Calculated properties

Q: What does AM05 give for a sheet of Sc2Sb2S3Te2Se (remark: doubtful)?
A: The electron affinity χ is 3.58 eV.

Q: What does DFT (PBE) give for NaInTe₂ in I4/mcm?
A: The E_f is -0.58 eV atom⁻¹.

Q: What does DFT (r2SCAN) give for MgZnAl₄O₈ in F-43m (remark: doubtful: it includes the strain energy of another functional's geometry)?
A: The E_f is -3.04 eV atom⁻¹.

Q: What does Stillinger-Weber (force field) give for cinnabar cadmium(II) telluride?
A: The lowest optical phonon frequency at Γ (imaginary shown as negative) is 22.34 cm-1.

Q: What does PET-MAD-S 1.6 (machine-learned potential) give for Li2TaNbO6 in R3 (+0.8% biaxial strain in the (0001) plane)?
A: The V/N is 10.6 A^3/atom.

In experiments on unstrained BN (c-BN, F-43m), the density is 3.487 g/cm³ (298 K). In experiments on unstrained BN (α-BN, graphite type, P-6m2), a = 2.504, c = 6.674 Å.
Q: What does rev-vdW-DF2 give for boron nitride in P-6m2 (-3% biaxial strain in the (0001) plane)?
A: The lattice parameter along the a axis is 2.435 angstrom, the lattice parameter c is 6.464 angstrom, the D_calc is 2.483 g/cm3, the mean nearest-neighbor separation is 1.406 angstrom, the smallest first-neighbour distance of boron is 1.406 angstrom and the maximum first-shell bond length around boron is 1.406 angstrom.

Task: estimate the DFT-LDA result for zinc silicon nitride in R3m.
Answer: lowest optical phonon frequency at Γ (imaginary shown as negative) 168.7 cm-1

In the lab, MnSe (F-43m) shows a band gap of 3.4 eV (film).
Task: estimate the DFT (PBE) result for NiAs-type manganese monoselenide (remark: doubtful: the gap is so narrow that the bands may be crossed or inverted).
Answer: calculated direct gap Eg,dir 0.550 eV

Q: What does DFT (r2SCAN) give for C15 LaNi2 in Fd-3m (-4.5% biaxial strain in the (001) plane)?
A: The N(E) within ~0.2 eV of EF is 0.548 states/eV per atom, the strain-induced change in total energy is 29.15 meV atom⁻¹ and the average in-plane stress (σxx + σyy)/2 (tensile > 0) is -6.960 GPa.

Task: estimate the DFT-LDA result for AlGaS₂Te in Imm2.
Answer: reciprocal of the direction-averaged inverse hole effective mass 1.492 m_e

Task: estimate the DFT (PBEsol) result for BeCd₃S₃Se in R3m.
Answer: V/N 22.9 A^3/atom

Q: What does PET-OMat-S (machine-learned potential) give for WP in P-6m2?
A: The Hill-averaged shear modulus GH is 144.9 GPa, the isotropic Young's modulus in the Voigt–Reuss–Hill (VRH) scheme is 359.6 GPa, the single-crystal elastic constant C11 is 360.9 GPa, the single-crystal elastic constant C12 is 122.5 GPa, the single-crystal elastic constant C13 is 156.2 GPa and the single-crystal elastic constant C33 is 540.2 GPa.

Task: estimate the DFT-LDA result for ordered Ga₀.₅Al₀.₅N in P-6m2.
Answer: E_f -1.10 eV atom⁻¹

Task: estimate the PET-OMat-S (machine-learned potential) result for Al₃AsSb₂ in P-4m2.
Answer: incompressibility 54 GPa

Q: What does optB88-vdW give for TaVC2 in P63mc (at 5 GPa)?
A: The V/N is 12.1 A^3/atom.

As measured, unstrained ZnSe0.5Te0.5 (alloy, F-43m) has a band gap of 2.12 eV.
Q: What does DFT (PBE) give for ordered ZnSe₀.₅Te₀.₅ in P3m1 (+4.5% shear strain between [1-100] and [0001])?
A: The calculated direct gap Eg,dir is 0.540 eV.

Q: What does DFT (PBEsol) give for sodium bismuth disulfide in R-3m?
A: The lattice parameter along the a axis is 4.014 angstrom, the lattice parameter c is 20.17 angstrom, the D_calc is 5.243 g/cm3 and the mean nearest-neighbor separation is 2.841 angstrom.

Task: estimate the DFT (PBEsol) result for ordered Ta₀.₅Nb₀.₅Sb in Imm2.
Answer: D_calc 10.41 g/cm3, mean nearest-neighbor separation 2.769 angstrom, lattice parameter along the a axis 3.680 angstrom, b-axis lattice constant 3.706 angstrom, lattice parameter c 12.10 angstrom and mean Sb-site bond distance (CN = 6) 2.778 angstrom

Q: What does EAM (force field) give for L10 AuAg in P4/mmm (+0.5% biaxial strain in the (100) plane) (remark: without LO-TO splitting)?
A: The highest optical phonon frequency at Γ is 154 cm-1.

Q: What does PET-OMAD-S (machine-learned potential) give for YSc₂N₃ in P-3m1?
A: The incompressibility is 187 GPa.

Q: What does PET-OMAD-S (machine-learned potential) give for Y2InAlN4 in P2/m?
A: The Hill-averaged shear modulus GH is 84.76 GPa, the isotropic Young's modulus in the Voigt–Reuss–Hill (VRH) scheme is 219.8 GPa, the VRH Poisson's ratio is 0.297, the aggregate compressional wave velocity VP is 6.811 km s⁻¹, the aggregate shear-wave velocity VS is 3.663 km s⁻¹ and the θD from elastic constants is 526.8 K.

Q: What does DFT-LDA give for ordered Ge₂.₅Si₀.₅N₄ in F-43m (+3% biaxial strain in the (111) plane)?
A: The calculated direct gap Eg,dir is 1.188 eV.

Q: What does DFT-LDA give for hcp elemental thallium?
A: The N(E) within ~0.2 eV of EF is 0.393 states/eV per atom, the direction-averaged ωp is 7.969 eV, the in-plane Drude plasma frequency is 7.454 eV, the intraband plasma frequency ωp (E ∥ c) is 8.910 eV, the product of resistivity and electron mean free path, averaged over directions is 10.66 10⁻¹⁶ Ω m² and the product of resistivity and electron mean free path in the ab plane is 12.20 10⁻¹⁶ Ω m².

Q: What does HSE06@PBE give for BaSrIn₂O₅ in Cc?
A: The calculated direct gap Eg,dir is 2.217 eV.

Q: What does CHGNet 0.3.0 (machine-learned potential) give for TaMn2 in P63/mmc (-1.6% biaxial strain in the (0001) plane)?
A: The lowest optical phonon frequency at Γ (imaginary shown as negative) is 30.47 cm-1.

Task: estimate the DFT (PBEsol) result for ordered Mg₀.₅Zn₀.₅O in Pm (+2% biaxial strain in the (010) plane).
Answer: maximum first-shell bond length around zinc 2.014 angstrom and εzz (z normal to the (010) plane) -1.978 %

Q: What does DFT-LDA give for TiTaNbO₆ in C2/m (remark: doubtful: it includes the strain energy of another functional's geometry)?
A: The E_f is -3.12 eV atom⁻¹.

Task: estimate the PBE+D3(BJ) result for 2H-niobium(IV) sulfide (at 6 GPa).
Answer: relative volume variation -8.322 %

Q: What does rigid-ion Morse (force field) give for cubic perovskite strontium zirconium trioxide?
A: The aggregate compressional wave velocity VP is 7.771 km s⁻¹, the aggregate shear-wave velocity VS is 4.390 km s⁻¹ and the θD from elastic constants is 597.7 K.

As measured, MoSi2 (I4/mmm) has a bulk modulus of 191.8 GPa (tetragonal, sample density 5.991 g/cm3, about 96% dense).
Task: estimate the PET-OMAD-S (machine-learned potential) result for α-MoSi2 in I4/mmm.
Answer: incompressibility 201 GPa

Task: estimate the Stillinger-Weber (force field) result for Cd₃ZnS₃Se in R3m (+1.6% biaxial strain in the (10-10) plane).
Answer: V/N 24.8 A^3/atom

Q: What does DFT-LDA give for Co2Pd in I4/mmm?
A: The total magnetic moment per atom is 1.26 Bohr magnetons per atom.